Calculated properties

niobium tetraiodide [P-1], no spin / r2SCAN+rVV10 / formation energy per atom -0.54 eV atom⁻¹ [measured: NbI4 (Cmc21): formation enthalpy = -260 kJ/mol]
RhPb2 [Cmce] / r2SCAN meta-GGA / mean atomic volume 23.2 Å3/atom [measured: RhPb2 (I4/mcm): volume = 21.64 Å³/atom (diffraction)]